Computed values

La2AuGe3Si3 in Amm2, orthorhombic, at 2 GPa; DFT (PBEsol); length of lattice vector a 4.131 Å; unit cell dimension b 4.020 Å; c lattice constant 22.27 Å; density ρ 6.977 g/cm³; mean nearest-neighbour distance 2.564 Å; d_min(Si–first shell) 2.382 Å
Pt4SSe5Te2 in P3m1; DFT (PBE) (remark: doubtful: it includes the strain energy of another functional's geometry); formation energy from the elements -0.31 eV atom⁻¹
Y2ScInN4 in R3m, rhombohedral, +2.4% biaxial strain in the (11-20) plane; WC; calculated E_g 0.58 eV
BaSrHf2O6 in Fm-3m, cubic; DFT (PBEsol); E − E(P4/mmm order, 33% unlike pairs) 3.794 meV/atom
InGaSSe in P-3m1, trigonal, +2.4% biaxial strain in the (0001) plane; r2SCAN meta-GGA; calculated direct band gap 0.596 eV
RbSnBr3 in Pm-3m, cubic; TPSS; formation energy from the elements -1.29 eV atom⁻¹
CoNi3Si4 in Pm, monoclinic, +4.5% biaxial strain in the (010) plane; DFT (PBE); mean atomic volume 12.3 Å³/atom
cubic SrTiO3, at 16 GPa; PET-MAD-S 1.6 (machine-learned potential); lowest zone-centre optic mode frequency (negative when imaginary) 156.0 cm^-1
HfTi2NbN4 in P4mm, tetragonal; PET-MAD-S 1.6 (machine-learned potential) (remark: without LO-TO splitting); highest-frequency Γ mode without LO–TO splitting 600 cm^-1
MnFePt2 in I-4m2, tetragonal; DFT (PBEsol); total magnetic moment per atom 0.12 Bohr magnetons per atom
MgGeO3 in P4mm; mBJ; electron band mass 0.33 m_e
L12 MnPd3; r2SCAN meta-GGA; total magnetic moment per atom 1.24 Bohr magnetons per atom
HfCl4 in P2/c, +1.5% biaxial strain in the (001) plane; PET-OMat-S+D3(BJ) (machine-learned potential); mean atomic volume 28.0 Å³/atom [experimental value: unstrained HfCl4 (P2/c): volume = 27.35 Å³/atom (diffraction)]
ZrN in P6_3/mmc, hexagonal, -1.5% biaxial strain in the (11-20) plane, other dimensions held; WC (remark: doubtful); average electron speed at the Fermi level 4.739 10⁵ m/s
δ′-NbN in P63/mmc, at 15 GPa; vdW-DF-cx; mean atomic volume 10.2 Å³/atom [experimental value: NbN (P63/mmc) at ambient pressure: volume = 10.55 Å³/atom (diffraction)]
CrOI, 2D sheet; HSE06 hybrid DFT (remark: not the ground state); calculated E_g 1.82 eV